Simulation summary

Within GW (G0W0@r²SCAN), stibnite (Sb2S3) (space group Pnma) is found to have a theoretical smallest direct gap of 1.730 eV. As measured, Sb2S3 (Pnma) has a smallest direct gap of 1.72 eV (single crystal, optical absorption).
C<sub>2</sub>BiO<sub>3</sub> (space group C2/m) (-2.4% (100) biaxial strain, out-of-plane dimension fixed) was studied in GW (G0W0@r²SCAN), where its theoretical band gap equals 3.87 eV.
Within PBEsol, ordered PbSe<sub>0.5</sub>Te<sub>0.5</sub> (space group P4/nmm) (+2.4% (001) biaxial strain, out-of-plane dimension fixed) is found to have a mean in-plane stress, positive in tension of 2.833 GPa.
Within HSE06, NiCoGa<sub>2</sub> (space group P4/mmm) is found to have a density of states within about 0.2 eV of the Fermi level of 0.204 states/eV per atom and a mean Fermi velocity of 8.475 10⁵ m/s.
In<sub>2</sub>Ga<sub>2</sub>N<sub>3</sub>As (space group Pmm2) (+2.4% equibiaxial strain in (010)) was studied in LDA, where its volume equals 16.0 Å³ per atom.
Within r²SCAN, AlAs (space group P42/mnm) is found to have a theoretical smallest direct gap of 1.985 eV. Experimentally, AlAs (zincblende, F-43m) has a smallest direct gap of 3.02 eV (300 K).
HfZr<sub>2</sub>S<sub>2</sub>Se<sub>4</sub> (space group P3m1) (+1.5% equibiaxial strain in (0001)) was studied in rVV10 (remark: without LO-TO splitting), where its top optical phonon equals 293 cm⁻¹.
Si5C3Ge2 (space group I-4m2) (+0.8% biaxial strain in the (001) plane) was studied in r²SCAN, where its volume equals 14.1 Å³ per atom.
Within PBEsol, BaLaO<sub>2</sub>Cl (space group P4mm) is found to have a volume of 24.9 Å³ per atom.
LiNaMoO4 (space group I-4) was studied in SevenNet-0 (machine-learned potential), where its shear modulus (Hill average) equals 8.83 GPa, its Young's modulus (Hill average) equals 23.90 GPa, its elastic constant C11 equals 35.30 GPa, its elastic constant C12 equals 19.34 GPa, its elastic constant C13 equals 25.00 GPa and its elastic constant C33 equals 37.70 GPa.
Within PBEsol, Ga<sub>2</sub>NAs (space group P3m1) (-0.5% equibiaxial strain in (0001)) is found to have a volume of 16.5 Å³ per atom.
Within r²SCAN, Pd<sub>6</sub>FeCoAg<sub>4</sub> (space group I4/mmm) (remark: not the ground state) is found to have a density of 10.79 g/cm³, a mean distance to the nearest neighbour of 2.709 Å, a lattice constant a of 3.970 Å, a lattice constant c of 23.15 Å, a mean distance from Fe to its 12 nearest neighbours of 2.676 Å and a mean distance from Co to its 12 nearest neighbours of 2.676 Å.
Sn2SSe3 (space group Pmn21) was studied in r²SCAN+D3(BJ) (remark: doubtful), where its hole mass (harmonic mean over directions) equals 0.486 m_e.
Within PET-OMAD-S (machine-learned potential), NaCl-type SnAs (under 3 GPa) is found to have a shear modulus (Hill average) of 31.61 GPa, a Young's modulus (Hill average) of 84.09 GPa, an elastic constant C11 of 163.2 GPa, an elastic constant C12 of 42.23 GPa, an elastic constant C44 of 19.83 GPa and a Poisson's ratio (Hill average) of 0.330.
Within PBEsol, Ca<sub>3</sub>La<sub>3</sub>AlGa<sub>2</sub>Si<sub>3</sub> (space group C2) is found to have an energy of formation of -0.60 eV per atom.
ordered Mg<sub>0.8</sub>Cd<sub>0.2</sub>S (space group R3m) (at the lattice parameters of Mg<sub>4</sub>CdSe<sub>5</sub>) was studied in PBE0+SOC, where its theoretical smallest direct gap equals 3.541 eV.
Al2PAsO8 (space group Cmmm) was studied in r²SCAN, where its energy of formation equals -2.35 eV per atom.
Ga<sub>7</sub>N<sub>2</sub>P<sub>5</sub> (space group R3m) was studied in LDA (remark: doubtful: it includes the strain energy of another functional's geometry), where its energy of formation equals -0.34 eV per atom.
hexagonal Na3Sb (space group P63/mmc) was studied in LDA, where its volume equals 27.4 Å³ per atom. In experiments on it, the volume is 29.48 Å³/atom (diffraction).
Within MACE-MPA-0 (machine-learned potential), CsPbInCl<sub>6</sub> (space group P312) is found to have a shear modulus (Hill average) of 3.89 GPa, a Young's modulus (Hill average) of 10.27 GPa, an elastic constant C11 of 20.56 GPa, an elastic constant C12 of 12.77 GPa, an elastic constant C13 of 5.42 GPa and an elastic constant C33 of 9.04 GPa.
Ta4ZnAlN2 (space group P-6m2) was studied in HSEsol, where its volume equals 13.5 Å³ per atom.
Ag<sub>2</sub>CdGeTe<sub>2</sub>Se<sub>2</sub> (space group C2) (-0.75% equibiaxial strain in (100)) was studied in HSE12, where its theoretical smallest direct gap equals 1.014 eV.
V<sub>2</sub>MnFe (space group Fm-3m) was studied in r²SCAN+SOC (remark: doubtful), where its density of states within about 0.2 eV of the Fermi level equals 0.460 states/eV per atom, its largest spin moment on one atom equals 2.922 μB and its largest orbital moment on one atom, in size equals 0.038 μB.
Within MS1, ZnRh<sub>2</sub>NiC (space group P4/mmm) is found to have a density of states within about 0.2 eV of the Fermi level of 0.301 states/eV per atom.